First-principles data

With r2SCAN meta-GGA, we obtain for ScMn₂TlSe₄ in P3̄m1 a density of 5.45 g/cm³, an energy above competing phases of 23 meV/atom and a cohesive energy of 4.01 eV/atom.

Calculations on LiCrO2 in R3m with r2SCAN+U yield a formation energy of -2.38 eV/atom.

With r2SCAN+rVV10, we obtain for Ba₂Ra₂SbI₅ in Immm a net magnetic moment of 0.00 μB/atom.

Calculations on PbAu₂SrBa₂ in P3̄m1 with DFT (PBE) yield a formation energy of -0.65 eV/atom.

Calculations on A15 SnZr₃ with DFT (PBE) yield a net magnetic moment of 0.00 μB/atom.

Calculations on CuY₂KS₄ in C2/m with r2SCAN meta-GGA yield a formation energy of -1.88 eV/atom.

With r2SCAN meta-GGA, we obtain for Zn₄NaSb₃ in P6̄m2 a volume of 25.1 Å³/atom. In experiments on Zn4NaSb3 (P63/mmc), the volume is 24.94 Å³/atom (295 K, diffraction).

With the RPA on formation and cohesion (on PBE's orbitals), we obtain for half-Heusler BiCoZr a cohesive energy by the RPA of 4.70 eV per atom and a formation energy by the RPA of -0.52 eV per atom.

With r2SCAN+D4, we obtain for N₂H₆P₂F₂ in Pc a formation energy of -0.74 eV/atom.

With an optimally tuned hybrid (PBE-based), we obtain for Cs₂TeSe₄ in Cmcm a tuned share of exact exchange at short range of 28.0 % and a spread of the Wannier function that it's tuned on of 2.69 Å².

With r2SCAN meta-GGA, we obtain for TaGdN₂ in P6₃/mmc a shear modulus of 162 GPa and a Young's modulus of 400 GPa.

With DFT (PBE), we obtain for SnNi₄Sc in F4̄3m a formation energy of -0.41 eV/atom.

Calculations on Li₄GeO₄ in Cmcm with an optimally tuned hybrid (PBE-based) yield a tuned share of exact exchange at short range of 32.7 % and a spread of the Wannier function that it's tuned on of 0.90 Å².

With r2SCAN meta-GGA, we obtain for ZrVO₇As in R3 a density of 3.00 g/cm³, an energy above competing phases of 3 meV/atom and a cohesive energy of 5.78 eV/atom.

With r2SCAN meta-GGA, we obtain for Sn₃Pd₈Ca₃ in Pm3̄m a volume of 21.2 Å³/atom.

Calculations on MoTiC₂ in P6₃/mmc with r2SCAN meta-GGA yield a volume of 10.5 Å³/atom.

Calculations on CuO in I4/mmm (double counting: following, kelvin: 600) with PBEsol+DMFT at 600 K, paramagnetic yield a paramagnet's gap by DMFT of 1.5 eV, a paramagnet's largest lasting local moment along one axis by DMFT of 0.8 μB and a largest instantaneous local moment along one axis by DMFT of 0.93 μB.

Calculations on RuK₂Br₆ in I4/mmm with r2SCAN+rVV10 yield a largest atomic moment of 1.38 μB and a magnetisation of 0.00 T.

Calculations on GaCuKF₆ in P4̄2₁m with r2SCAN meta-GGA yield a density of 3.89 g/cm³ and a cohesive energy of 4.02 eV/atom.

Calculations on Cu₂Rh in P3̄m1 with r2SCAN meta-GGA yield a formation energy of 0.04 eV/atom.

With r2SCAN+rVV10, we obtain for Mn₂SrSb₂ in I4/mmm a density of 5.63 g/cm³, an energy above competing phases of 10 meV/atom and a cohesive energy of 3.54 eV/atom.

With r2SCAN meta-GGA, we obtain for Mn₄Cu₃AcO₁₂ in Im3̄ a volume of 9.9 Å³/atom.

With r2SCAN meta-GGA, we obtain for Ba₅Sb₃As in P6₃/mcm a volume of 40.5 Å³/atom.

With r2SCAN meta-GGA, we obtain for SnAu₅K₄ in Cm a net magnetic moment of 0.00 μB/atom.